r²SCAN run on Cs2NaZnF6 in Fm-3m, -1% biaxial strain in the (111) plane finished: computed band gap = 0.00 eV
DFT-LDA run on MgZn4SeTe4 in R3m (remark: doubtful: it includes the strain energy of another functional's geometry) finished: formation energy = -0.39 eV per atom
r²SCAN run on Zr₅Te₄ in I4/m, -4.5% biaxial strain in the (001) plane finished: lattice constant a = 10.37 Å, lattice constant c = 4.029 Å, density = 7.406 g/cm³, mean distance to the nearest neighbour = 2.894 Å, shortest distance from Zr to its first shell of neighbours = 2.880 Å, longest distance from Zr to its first shell of neighbours = 3.129 Å; vs experimental value: unstrained Zr5Te4 (I4/m): a = 10.766, c = 3.842 Å (293 K, diffraction)
PET-OMAD-S+D3(BJ) (machine-learned potential) run on BiSnCsBr₆ in P3̄1c (remark: doubtful: it relaxed to a cell whose proportions differ from the given one's by over 8%) finished: formation energy = -1.22 eV per atom
r²SCAN run on SnPbK₂GeSe₄ in Cm finished: volume = 29.7 Å³ per atom
PET-OMAD-S (machine-learned potential) run on ordered Hf₁.₅Ti₀.₅CS in P3̄m1 finished: volume = 13.9 Å³ per atom
r²SCAN run on scheelite-type ZrSiO₄, at 16 GPa finished: median energy of the optical transitions = 10.51 eV
TM run on Ir₃SmB in Pm3̄m, +1.5% biaxial strain in the (001) plane finished: density of states within about 0.2 eV of the Fermi level = 1.705 states/eV per atom, spin polarisation near the Fermi level = 68.46 %, largest spin moment on one atom = 5.086 μB
HSE run on Fe₆Mn in C2/m, +2% uniaxial strain along [010] (remark: not the ground state; doubtful: it relaxed to a cell whose proportions differ from the given one's by over 8%) finished: computed band gap = 0.00 eV
HSE run on ordered Sn₀.₂₅Ge₀.₁₂₅Si₀.₆₂₅ in P1 finished: volume = 23.8 Å³ per atom
GGA-PBEsol run on PdSe2 in Pa-3, +2% uniaxial strain along [010], other dimensions held finished: mean distance to the nearest neighbour = 2.488 Å, shortest distance from Pd to its first shell of neighbours = 2.579 Å, longest distance from Pd to its first shell of neighbours = 2.618 Å
sX-LDA run on C₅H₇Br₂N₅ in Pnma, on the lattice of C5H7Cl2N5 finished: computed band gap = 3.30 eV